Calculated properties

Ni2InSb in Pmn21; PBE; lattice constant a 3.784 Å; unit-cell parameter b 5.997 Å; c lattice constant 6.024 Å; volumetric mass density 8.600 g/cc; average distance from each atom to its closest neighbor 2.557 Å; average distance from Ni to its 9 nearest neighbors 2.723 Å
SnSi2GeO8 in P-4m2, 2 + 2 superlattice; LDA; ΔE_f -2.12 eV/atom
cubic BaTiO3; LDA; mean atomic volume 12.3 Å³/atom; vs experimental value: volume = 12.86 Å³/atom (diffraction)
ZrSnS3Te in P21, (4+4) SL; PBEsol; mean atomic volume 30.5 Å³/atom
Ag3Au3In2 in P-6m2; PET-OMAD-S (machine-learned potential); elastic stiffness coefficient c44 29.18 GPa; maximum zone-centre phonon frequency ω_max of the modelled cell 165.0 1/cm; ν (Hill average) 0.398; isotropic aggregate V_P 3.284 km s⁻¹; speed of sound (shear waves, polycrystal) 1.349 km s⁻¹; Θ_D (elastic) 174.2 K
In2GaP2Sb in P3m1; PET-OMat-S (machine-learned potential); ΔE_f -0.14 eV/atom
Bi2Te3, freestanding sheet; LDA; valence band maximum below the vacuum level 5.52 eV
WTe2, sheet, two layers, turned 180°, Te over a hollow; PBE; calculated energy gap 1.11 eV
SnZnTe2, freestanding sheet, bilayer, 180° twist, Te on top of Te; PBE+D3(BJ); interlayer binding energy of the bilayer 0.205 J/m2
AgAu in P3m1, (4+4) SL; PBEsol (remark: doubtful); electronic density of states near the Fermi level (within about 0.4 eV) 0.278 states/eV per atom
Ir2Ni2GeSi3 in Pm; PET-OMat-S (machine-learned potential); ΔE_f -0.52 eV/atom
CaCl2, freestanding sheet; optB88-vdW; electron affinity (EA) 2.61 eV
ordered Mo0.5W0.5N in P3m1, (4+4) SL; SevenNet-0 (machine-learned potential); ΔE_f -0.34 eV/atom
InScSTe2, freestanding sheet; r2SCAN (remark: doubtful: it includes the strain energy of another functional's geometry); ΔE_f -1.05 eV/atom
Pd2CoNiGe2Si2 in Pm, (1+1) SL; MACE-MPA-0 (machine-learned potential); Hill-averaged shear modulus G_H 58.06 GPa; modulus of elasticity (Hill average) 153.8 GPa; maximum zone-centre phonon frequency ω_max of the modelled cell 350.5 1/cm
Sr2TaSnO6 in P4/mmm; SCAN (remark: doubtful: it includes the strain energy of another functional's geometry); ΔE_f -2.81 eV/atom
AlIn2GaN4 in Pm, (2+2) SL; r2SCAN; hole effective mass (harmonic mean over directions) 0.351 m_e
V2GaP in P63/mmc; PET-MAD-S 1.6 (machine-learned potential); elastic stiffness coefficient c44 135.9 GPa; maximum zone-centre phonon frequency ω_max of the modelled cell 470.4 1/cm
LaBiTe2F2 in P3m1, (1+1) SL; r2SCAN; hole effective mass (harmonic mean over directions) 0.993 m_e
TiSe2, freestanding sheet; r2SCAN+D3(BJ); calculated energy gap 0.00 eV
FeB in Pnma; PBEsol; lattice constant a 5.314 Å; unit-cell parameter b 2.937 Å; c lattice constant 3.953 Å; volumetric mass density 7.177 g/cc; average distance from each atom to its closest neighbor 1.953 Å; average distance from Fe to its 7 nearest neighbors 2.118 Å; vs experimental value: a = 5.502, b = 2.948, c = 4.06 Å (300 K, diffraction, on the paper's own axes), density = 6.75 g/cm³
ZnAl2S4, freestanding sheet, parallel-stacked bilayer with S directly above non-interfacial S; vdW-DF-cx; electronic density of states near the Fermi level (within about 0.2 eV) 0.111 states/eV per atom
ordered SnSe0.5Te0.5 in R-3m; B3LYP (remark: doubtful: the step to a band edge, which was taken from another method's bands, may not hold here); calculated energy gap 0.00 eV
AuSn2Sb2 in Pban, (2+2) SL; PBE; electronic density of states near the Fermi level (within about 0.4 eV) 0.535 states/eV per atom